Calculated properties

In the lab, SrMoO4 (I41/a) at ambient pressure shows a volume of 14.64 Å³/atom (298 K, diffraction). HSE06 gives scheelite-type SrMoO4 (I41/a) (at 4 GPa) a volume of 14.1 Å³/atom.
mBJ gives C10H22 (P-1) (at 0.5 GPa) (remark: doubtful) a hole mass (harmonic mean over directions) of 4.767 m_e.
Experiment gives CO2 (Pa-3) at ambient pressure a volume of 14.82 Å³/atom (150 K, diffraction). r²SCAN+rVV10 predicts that CO2 (R-3m) (at 1.5 GPa) has a volume of 12.1 Å³/atom.
PBEsol+D3 predicts that C9H8BrNO (P-1) (at 4 GPa) has a calculated band gap of 2.63 eV.
Measurements on unstrained AgAlS2 (chalcopyrite, I-42d) find a band gap of 3.13 eV. AM05 gives AgAlS2 (Pna21) (+3% axial strain along [001] at fixed cross-section) a calculated band gap of 1.95 eV.
HSE06 gives SrN6 (Fddd) a calculated band gap of 4.89 eV.
PBEsol predicts that GaVO4 (Pnc2) has a shear modulus (Hill average) of 67.58 GPa, a Young's modulus (Hill average) of 181.4 GPa, a Poisson's ratio (Hill average) of 0.342, a longitudinal speed of sound in a polycrystal of 7.343 km/s and a transverse speed of sound in a polycrystal of 3.595 km/s.
r2SCAN predicts that HfIr5Al4 (P4/mmm) has a lattice constant a of 2.974 Å, a lattice constant c of 16.00 Å, a density of 14.63 g/cm³ and a mean distance to the nearest neighbour of 2.608 Å.
BLYP predicts that PdNiSn4 (P4/mmm) (remark: without LO-TO splitting) has a top optical phonon of 143 cm-1.
PBEsol gives K4Cu2AsSb (Amm2) (-3% [100] uniaxial strain) a hole mass (harmonic mean over directions) of 1.664 m_e.
r2SCAN predicts that Fe2PdNi5 (Pbam) (ε_biax = +1% in the (001) plane) has a net moment of 1.26 μB/atom.
In experiments on unstrained NbPd3 (I4/mmm), the volume is 14.90 Å³/atom (diffraction). SCAN predicts that alpha-NbPd3 (ε_biax = +2.4% in the (001) plane) has a volume of 15.4 Å³/atom.
PBEsol gives BaScRhO6 (P-31c) (ε_biax = -1% in the (0001) plane) a density of states within about 0.4 eV of the Fermi level of 0.740 states/eV per atom, a spin polarisation near the Fermi level of 6.49 % and a largest spin moment on one atom of 0.259 μB.
HSE06 predicts that MnPd2Al4 (R-3m) (spin polarization neglected) has a calculated band gap of 0.00 eV.
r2SCAN gives LaAlF6 (Fm-3m) (-2% uniaxial strain along [110]) an energy relative to the unstrained cell of 0.981 meV/atom and a uniaxial stress, positive in tension of -0.874 GPa.
BEEF-vdW gives Ba4Pd4Li3CuZn4 (R3m) a volume of 25.1 Å³/atom.
MGGAC predicts that Ba2MnTaO6 (Fm-3m) has a net moment of 0.40 μB/atom.
revTPSS gives Y2Cr2Si3 (C2/m) (remark: doubtful: it includes the strain energy of another functional's geometry) an energy of formation of -0.29 eV/atom.
PBEsol+D3(BJ) gives MgCuSTe (P4/mmm) (at 1.5 GPa) a volume of 18.2 Å³/atom.
PBEsol predicts that AuNa2AsS4 (Pmn21) has a hole mass (harmonic mean over directions) of 1.132 m_e.
SOGGA gives MgCdHg2Se4 (P3m1) (-1% biaxial strain in the (0001) plane) an energy relative to the unstrained cell of 1.453 meV/atom and a mean in-plane stress, positive in tension of -0.800 GPa.
HSE06 gives AlBN2 (R3m) (remark: doubtful) a hole mass (harmonic mean over directions) of 0.639 m_e.
PBEsol gives ZnO2 (Pa-3) a Poisson's ratio (Hill average) of 0.313, a longitudinal speed of sound in a polycrystal of 6.688 km/s, a transverse speed of sound in a polycrystal of 3.487 km/s and an elastic Debye temperature of 545.4 K.
r²SCAN+D3(BJ) predicts that C8H28F6N2O4V2 (P-1) has a largest spin moment on one atom of 0.793 μB.